First-principles data

## La2CrAlO6 (space group P4/mmm, No. 123)
AM05 results
remark: not the ground state
effective mass of electrons: 0.64 mₑ

## Ti3CoPd2Ge3 (space group Amm2), +0.5% biaxial strain in the (001) plane
PET-OMat-S (machine-learned potential) results
average volume per atom: 15.3 Å³ per atom

## ordered Mg0.25Zn0.75Te (space group P-43m, No. 215)
GW (G0W0@HSE06) results
calculated VBM–CBM gap: 2.78 eV
lab value: Mg0.25Zn0.75Te (alloy, F-43m): band gap 2.4 eV (UV-vis-NIR transmittance)

## MnFeCo3Ni2Pd (space group C2/c, No. 15)
PBEsol results
average DOS within approximately ±0.4 eV of the Fermi level: 1.192 states/eV per atom
spin polarization ratio near the Fermi energy: -17.95 %
Γ-point frequency of the computational cell's topmost phonon branch: 320.8 1/cm
maximum spin magnetic moment on a single atom: 2.964 Bohr magnetons
energy relative to the ordered P-1 structure: 2.954 meV atom⁻¹

## WMo2SiN2 (space group P4mm, No. 99)
PBEsol results
average DOS within approximately ±0.2 eV of the Fermi level: 0.425 states/eV per atom

## Cs2Rb2AgAuP2 (space group C2, No. 5), +1.2% shear, axes [010] and [100]
TASK results
direction-averaged hole mass mh (harmonic mean): 1.844 mₑ

## Zr8Nb (space group I4/mmm, No. 139)
r²SCAN results
average volume per atom: 22.4 Å³ per atom

## MnIrNiAl (space group Pmmm, No. 47)
rMS-RPBEl results
magnetic moment per atom: 1.11 μB per atom